Computed values

rhombohedral strontium tin arsenide (SrSn2As2) in R-3m was studied in PBEsol, where its magnetic moment equals 0.0 μ_B/atom.

monoclinic Ba-Cu-Ga compound Ba3Cu2Ga in P2_1/m was studied in r²SCAN, where its cell volume per atom equals 35 Å³ per atom.

LiFe3Ni3SiP3 in P-6m2 was studied in r²SCAN, where its modulus of rigidity (G) equals 79 GPa and its elastic modulus (E) equals 200 GPa.

tetragonal manganese aluminum arsenide (Mn3AlAs3) in I-4m2 was studied in r²SCAN+rVV10 (remark: the magnetic order is undecided), where its magnetic moment equals 0.2 μ_B/atom.

Within r²SCAN+rVV10, monoclinic copper mercury tin selenide (Cu2Hg2SnSe5) in Cc is found to have a heat of formation of -0.3 eV per atom.

Within r²SCAN, monoclinic Sr-Cu-In compound SrCuIn5 in Cm is found to have a magnetic moment of 0.0 μ_B/atom.

LaBiRuO5 in P21/c was studied in PET-OMat, harmonic, on a structure that the potential relaxed and DFT didn't, where its lowest Γ-point optical phonon frequency from a machine-learned potential (negative if imaginary) equals 35 cm-1, its highest zone-centre mode wavenumber from an ML force field neglecting LO/TO splitting equals 571 cm-1, its lowest vibrational wavenumber among modes that double the unit cell (machine-learned force field, negative when imaginary) equals 32 cm-1, its frequency of the most unstable phonon mode with a machine-learned interatomic potential (negative, or 0 if all modes are stable) equals 0 cm-1, its upper limit of the phonon spectrum predicted by an ML potential equals 572 cm-1 and its average phonon frequency from a machine-learning interatomic potential equals 279 cm-1.

orthorhombic BaV3NS4 in Pmmn (NM calculation) was studied in r²SCAN, where its heat of formation equals -1.3 eV per atom.

tetragonal Ba3RuNb4O14F in P4bm was studied in r²SCAN, where its magnetic moment equals 0.0 μ_B/atom.

rhombohedral magnesium aluminum titanium oxide (MgAl2TiO6) in R-3 was studied in r²SCAN+rVV10, where its magnetic moment equals 0.0 μ_B/atom.

hexagonal scandium fluoride (ScF3) in P6_322 was studied in r²SCAN, where its r2SCAN-calculated ε_inf equals 2.33.

arsenopyrite-type FeAsTe was studied in PBEsol, where its density equals 8.23 g/cc and its energy relative to the most stable decomposition products equals -39 meV per atom. When FeAsTe (P21/c) is measured, the density is 7.98 g/cm³ (arsenopyrite type, 298 K, X-ray density).

Within r²SCAN, tetragonal Tc-Ag-Zn compound TcAg2Zn in P4/nmm (remark: the magnetic order is undecided) is found to have a maximum local moment m_max of 1.31 μB, a magnetization of 0.00 T, a magnitude of the spin polarization at the Fermi level of 0.00 % and a lowest energy among non-FM spin configurations, referenced to FM of -4 meV per magnetic atom.

Within r²SCAN, the (1 0 1) face of orthorhombic cobalt rhodium silicide (CoRhSi) in Pnma is found to have a WF of 4.8 eV.

orthorhombic YNiBO4 in Pnma was studied in r²SCAN+U, where its density equals 4.99 g/cc and its energy relative to the most stable decomposition products equals 54 meV per atom.

orthorhombic lithium iron selenide (LiFeSe2) in Pna2_1 was studied in r²SCAN+rVV10, where its magnetic moment equals 0.0 μ_B/atom.

Within r²SCAN, orthorhombic Ta in Cmmm (NM calculation) is found to have a cell volume per atom of 18 Å³ per atom. As measured, Ta (P-421m) has a volume of 18.41 Å³/atom (diffraction).

CoGeMoSe6 in Pnma was studied in r²SCAN+rVV10, where its heat of formation equals -0.4 eV per atom.

β-MnO2 in P42/mnm was studied in r²SCAN+U, where its modulus of rigidity (G) equals 118 GPa and its elastic modulus (E) equals 305 GPa.

Within r²SCAN, cubic Ni-Ir compound NiIr7 in Fm-3m is found to have a bulk modulus K of 351 GPa.

Within r²SCAN+U+rVV10, Ta2VO7 in C2 (remark: the magnetic order is undecided) is found to have a maximum local moment m_max of 0.77 μB, a magnetization of 0.09 T and a lowest energy among non-FM spin configurations, referenced to FM of 0.0 meV per magnetic atom.

tetragonal magnesium vanadium oxide (MgVO2) in P4/mmm (double counting: following, bands: r2scan, kelvin: 600) was studied in r²SCAN+DMFT at 600 K, where its DMFT fractional weight of one magnetic ion species in the states at the poorer gap edge equals 90 %.

tetragonal indium tungsten nitride (In2WN4) in P4_122 was studied in r²SCAN, where its cell volume per atom equals 13 Å³ per atom.

Y2MnCo8Cu in P-6m2 was studied in r²SCAN, where its maximum local moment m_max equals 3.22 μB, its magnetization equals 1.08 T, its magnitude of the spin polarization at the Fermi level equals 63 % and its lowest energy among non-FM spin configurations, referenced to FM equals 116 meV per magnetic atom.

tetragonal magnesium sulfide (MgS) in I4/mcm was studied in r²SCAN, where its modulus of rigidity (G) equals 16 GPa and its elastic modulus (E) equals 44 GPa.

monoclinic strontium niobium oxide (Sr6Nb4O15) in C2/c was studied in r²SCAN, where its magnetic moment equals 0.0 μ_B/atom.

Within r²SCAN, Ba3RhSe5 in P63/mcm (remark: the magnetic order is undecided) is found to have a maximum local moment m_max of 0.45 μB, a magnetization of 0.04 T, a magnitude of the spin polarization at the Fermi level of 81 % and a lowest energy among non-FM spin configurations, referenced to FM of 5 meV per magnetic atom.

Within r²SCAN, the (1 0 1) face of tetragonal potassium barium copper fluoride (K2BaCu4F16) in P422 (remark: may be polar) is found to have an E_surf of 0.3 J/m2.

Within r²SCAN, orthorhombic Ti-Ga-Sn compound TiGaSn in Pmmm is found to have a computed band gap of 0.0 eV.

Within r²SCAN+D4, monoclinic bismuth zinc titanium oxide (Bi2ZnTiO6) in C2/m is found to have a density of 6.58 g/cc.

cubic Fr3OI in Pm-3m was studied in HSE06, where its computed lowest direct bandgap equals 0.93 eV.

Within r²SCAN, orthorhombic lithium beryllium chloride (Li2BeCl4) in Fddd is found to have a bulk modulus K of 16 GPa.